crystal  space group  theory  volume [Å³ per atom]  expt.
sodium bis(oxalato)borate  Cmcm, orthorhombic  r2SCAN meta-GGA  11.6  volume = 11.74 Å³/atom (295 K, diffraction)
Br3 Mn1 Na1  R3̄, rhombohedral  r2SCAN+U+rVV10  27.1  -
K2ScUSe4  P2/m  r2SCAN+rVV10  28.0  -
Cl6 Hf1 Li1 Tl1  P3̄1c, trigonal  r2SCAN+rVV10  27.9  -